| Compound | Symmetry | Case | Method | Remark | Result | experimental value |
|---|---|---|---|---|---|---|
| 4H-germanium | - | - | PBEsol | - | lattice parameter a 4.016 Å; unit-cell parameter c 13.16 Å | a = 3.99, c = 13.107 Å (4-layer polytype, powder X-ray diffraction refinement) |
| RbCeOSe | Pmm2 | with +1.2% equibiaxial strain parallel to (001) in the ordered crystal's frame | PBEsol | - | lattice parameter a 4.001 Å; b 5.483 Å; unit-cell parameter c 5.587 Å | - |
| In2AlAs2Sb | P3m1 | substitutional Mg impurity at the Al site (MgAl), 1 in every 4 substituted | PBEsol | - | lattice parameter a 4.323 Å; unit-cell parameter c 10.69 Å; mean dopant–neighbour distance over the 4 closest atoms 2.712 Å; relative change in mean atomic volume 0.870 % | - |
| rock-salt calcium telluride | Fm-3m | - | PET-MAD-S 1.6 (machine-learned potential) | - | shear modulus (VRH average) 26.51 GPa; Hill-averaged Young's modulus 65.25 GPa; elastic modulus C11 89.06 GPa; elastic modulus C12 16.06 GPa; elastic modulus C44 21.35 GPa; VRH Poisson's ratio 0.231 | - |
| ordered Hf0.5Zr0.5N | Pmma | substitutional Pb impurity at the Hf site (PbHf), x_Pb = 12.5% | PBE | - | mean density of states in a window of roughly ±0.4 eV centred on EF 0.268 states/eV per atom | - |
| wulfenite (lead molybdate) | I41/a | (001) face, 6.0 Å thin film | r2SCAN+rVV10 | - | valence band maximum below the vacuum level 7.3 eV | - |
| CsAs4F13 | I-4 | S substituting for F (site 2 of 4), 1 in 26 | r2SCAN | - | total magnetic moment per cell 1 μ_B; maximum atom-resolved spin moment 0.311 μ_B | - |
| Ni2AsI(11-20) | P-6m2 | 7.5 Å thin film | PBE | - | mean nearest-neighbour (NN) spacing 2.409 Å; film thickness (nucleus to nucleus) 6.334 Å; minimum atomic pair distance r_min 2.299 Å | - |
| intermetallic AgCuSn(001) | I4/mmm | 18.9 Å thin film | PBEsol | - | mean density of states in a window of roughly ±0.2 eV centred on EF 0.323 states/eV per atom | - |
| MoSeTe | P21/m | free-standing 2D crystal, 1L | PBE+D3(BJ) | - | formation enthalpy -0.3 eV/atom | - |
| tungsten molybdenum silicide W2MoSi6 | - | (100) thin film, film thickness ca. 12 Å, Miller indices {112} in the underlying tetragonal lattice, As substitution at the outermost Si positions | SCAN | - | mean density of states in a window of roughly ±0.2 eV centred on EF 0.376 states/eV per atom | - |
| GeCrTe3 | R-3 | sheet, 2 layers | LDA+U | - | E_vac − E_CBM 4.9 eV | - |
| BiSbSeTe2 | P2/m | free-standing 2D crystal, 2-layer | optB88-vdW | - | cleaving energy 0.4 J m-2 | - |
| strontium hydride (SrH2) | Fm-3m | (111) face, 13.5 Å thin film | PBEsol | - | valence band maximum below the vacuum level 4.0 eV | - |
| GeBi2Sb2Te7 | P3m1 | substitutional I impurity at the Te site (ITe) (site 5 of 7), 1 in every 21 substituted | rev-vdW-DF2 | - | lattice parameter a 4.394 Å; unit-cell parameter c 23.45 Å; mean dopant–neighbour distance over the 6 closest atoms 3.297 Å; relative change in mean atomic volume 1.056 % | - |
| InS | C2/m | sheet, 5 layers | r2SCAN+D4 | - | valence band maximum below the vacuum level 5.9 eV | - |
| GaB2As3 | Cm | neutral missing As atom (VAs) (3-fold site), 30-atom supercell, elemental reference states | r2SCAN | - | formation energy E_f 2.6 eV | - |
| intermetallic In5Bi | R-3m | neutral missing In atom (VIn) (8-fold site), supercell size: 24 atoms, chemical potential limit: Bi-rich | vdW-DF-cx | doubtful: it includes the strain energy of another functional's geometry | formation energy E_f 0.6 eV | - |
| HfSSe | Cm | - | rVV10 | - | computed largest Eg near the Fermi energy 0.696 eV; computed ε(lowest unoccupied) − ε(highest occupied) 0.696 eV | - |
| barium disulfide (BaS2) | C2/c | neutral missing S atom (VS), 24 atoms/cell | HSE03 | - | computed largest Eg near the Fermi energy 2.441 eV; computed ε(lowest unoccupied) − ε(highest occupied) 2.441 eV | BaS2 (C2/c): optical gap 2.7 eV (give or take 0.1, taken as an indirect gap, at room temperature, from a Tauc plot of transmittance, on a polycrystalline film) |
| ZnGeN2 | P3m1 | (11-20) surface, 6.4 Å film | PBE | - | E_vac − E_CBM 4.8 eV | - |
| cobalt tungsten molybdenum silicide CoWMo2Si8 | Immm | - | revPBE | - | mean density of states in a window of roughly ±0.4 eV centred on EF 0.306 states/eV per atom | - |
| monoclinic zirconia(010) | P21/c | 5.2 Å thin film | LDA | doubtful: it includes the strain energy of another functional's geometry | surface formation energy 2.6 J m-2 | ZrO2 (monoclinic, P21/c): mean surface energy 3.4 J/m² (surface enthalpy, anhydrous surface, averaged over facets, calorimetry on nanoparticles) |
| Pb3S2Se(100) | C2/m | 19.3 Å thin film | PBEsol | - | valence band maximum below the vacuum level 4.4 eV | - |